compound & symmetry & system & method & remark & result & measured \\
\hline
BaSrHfTiO6 & Pmmm, #47 & -1.5% axial strain in the [001] direction & r2SCAN meta-GGA & - & computed direct band gap 2.790 eV & - \\
Na4FeO3 & Cc, #9 & +2% axial strain in the [001] direction & revTPSS & - & magnetic moment 0.5 μB/atom & - \\
Sn2Ge3S2Te3 & Cm, #8 & -0.8% axial strain in the [010] direction & r2SCAN meta-GGA & - & maximum first-shell Sn–neighbour separation r_max 3.351 angstrom; mean lateral strain ε_lat 0.338 % & - \\
ordered Si0.5Ge0.5 & R-3m, #166 & -0.5% equibiaxial strain in (0001) & DFT (PBEsol) & - & length of lattice vector a 3.913 angstrom; unit cell dimension c 19.26 angstrom; D_calc 3.929 g/cm3; average nearest-neighbour interatomic distance 2.373 angstrom; smallest first-neighbour distance of germanium 2.399 angstrom; maximum first-shell Ge–neighbour separation r_max 2.461 angstrom & - \\
Ta2Mo2Ge3Si5 & Amm2, #38 & - & revTPSS & doubtful: it includes the strain energy of another functional's geometry & enthalpy of formation -0.5 eV per atom & - \\
LaOBiS2 & P4/nmm & -0.75% uniaxial strain along [110] & r2SCAN+rVV10 & - & lowest optical-branch frequency at the BZ center (negative for an imaginary mode) -79.11 1/cm & - \\
Zn6S5Se & P3m1, #156 & -1.5% equibiaxial strain in (0001) & PET-OMat-S (machine-learned potential) & - & energy relative to the unstrained structure 4.260 meV atom⁻¹; mean in-plane stress (negative in compression) -2.242 GPa & - \\
MnCoPdNi & Pmm2 & -1% biaxial strain in the (001) plane & DFT (PBE) & - & maximum first-shell Pd–neighbour separation r_max 2.759 angstrom; out-of-plane strain normal to (001) 0.835 % & - \\
BaSe (barium monoselenide) & Fm-3m, #225 & same cell size and shape as BaS & r2SCAN meta-GGA & - & computed band gap 2.1 eV & unstrained BaSe (Fm-3m): band gap 3.7 eV \\
BaCaTi2O6 & P4mm, #99 & +1% equibiaxial strain in (001) & DFT (PBE) & - & V/N 13 Å³ per atom & - \\
ordered InAs0.5Sb0.5 & P-4m2, #115 & - & PET-MAD-S 1.6+D3(BJ) (machine-learned potential) & - & V/N 31 Å³ per atom & - \\
CoPd3Si4 & Pm, #6 & - & r2SCAN meta-GGA & doubtful: it includes the strain energy of another functional's geometry & enthalpy of formation -0.5 eV per atom & - \\
Fe3Co5 & Pm, #6 & - & MACE-MPA-0 (machine-learned potential) & doubtful & enthalpy of formation 0.0 eV per atom & - \\
tetragonal moly disilicide & - & - & revPBE & - & V/N 14 Å³ per atom & volume 13.42 Å³/atom (diffraction) \\
Co4NiSi10 & Immm, #71 & at 4 GPa & DFT-LDA & - & V/N 12 Å³ per atom & - \\
wurtzite InN & P63mc & -1.5% biaxial strain in the (10-10) plane & AM05 & - & energy relative to the unstrained structure 4.360 meV atom⁻¹; mean in-plane stress (negative in compression) -2.939 GPa & - \\
ordered GaSe0.5S0.5 & P63mc, #186 & -0.5% equibiaxial strain in (0001) & r2SCAN+D3(BJ) & - & me* 0.48 m0 & - \\
Pd3FeSn2 & Pnma, #62 & - & DFT (PBE) & - & enthalpy of formation -0.3 eV per atom & - \\
Co2PdNiGe4 & Pm & +1.5% biaxial strain in the (001) plane & PET-MAD-S 1.6 (machine-learned potential) & - & energy relative to the unstrained structure 6.644 meV atom⁻¹; mean in-plane stress (negative in compression) 2.717 GPa & - \\
Pb2ZrTiO6 & P4mm & -1% biaxial strain in the (001) plane & SevenNet-l3i5+D3(BJ) (machine-learned potential) & - & energy relative to the unstrained structure 1.271 meV atom⁻¹; mean in-plane stress (negative in compression) -1.407 GPa & - \\
TiRu3Al6 & Amm2 & at 10 GPa & r2SCAN meta-GGA & - & length of lattice vector a 4.286 angstrom; length of lattice vector b 4.284 angstrom; unit cell dimension c 14.56 angstrom; D_calc 6.373 g/cm3; average nearest-neighbour interatomic distance 2.530 angstrom; smallest first-neighbour distance of aluminum 2.478 angstrom & - \\
TaVW2 & Pmmm, #47 & same cell size and shape as TaTiW2 & WC & - & electronic density of states near the Fermi level (within about 0.2 eV) 0.953 states/eV per atom; Fermi-surface average of vF 4.802 10⁵ m/s & - \\
Mn2PtGa & Pmmm, #47 & - & r2SCAN meta-GGA & - & electronic density of states near the Fermi level (within about 0.4 eV) 0.480 states/eV per atom; maximum site-projected spin moment 3.677 Bohr magnetons & - \\
ScBi2GaO6 & R3 & - & PET-OMat-S (machine-learned potential) & - & Hill-averaged shear modulus GH 43.54 GPa; Young's modulus (Voigt–Reuss–Hill average) 114.3 GPa; elastic tensor component C11 205.4 GPa; elastic tensor component C12 107.9 GPa; elastic tensor component C13 46.08 GPa; elastic tensor component C33 141.2 GPa & - \\
ordered Sc0.5In0.5N & P3m1, #156 & +1.2% equibiaxial strain in (0001) & DFT-LDA & - & energy relative to the unstrained structure 2.340 meV atom⁻¹; mean in-plane stress (negative in compression) 2.187 GPa & - \\
SnGePCl & - & 2D form & rev-vdW-DF2 & doubtful & direction-averaged hole mass mh (harmonic mean) 0.571 m0 & - \\
ordered CdS0.5Se0.5 & P-4m2, #115 & +3% equibiaxial strain in (001) & PET-OMat-S (machine-learned potential) & - & V/N 28 Å³ per atom & - \\
NaMgHBr2 & Pmmm, #47 & - & DFT (PBEsol) & - & computed band gap 3.5 eV & - \\
MgSiSb2 & Pna21, #33 & - & HSE06@PBE & - & computed direct band gap 1.466 eV & - \\
CoSe & P63/mmc & - & DFT-LDA & without LO-TO splitting & maximum zone-center phonon frequency (no LO-TO splitting) 254 1/cm & - \\
cubic perovskite potassium trifluoronickelate & - & +1.2% axial strain in the [110] direction & mBJ & - & magnetic moment 0.0 μB/atom & - \\
ordered Mg0.5Zn0.5O & R-3m, #166 & (0001)-plane biaxial strain: -4.5%, cell clamped out of plane & r2SCAN meta-GGA & - & energy relative to the unstrained structure 60.09 meV atom⁻¹; mean in-plane stress (negative in compression) -24.64 GPa & - \\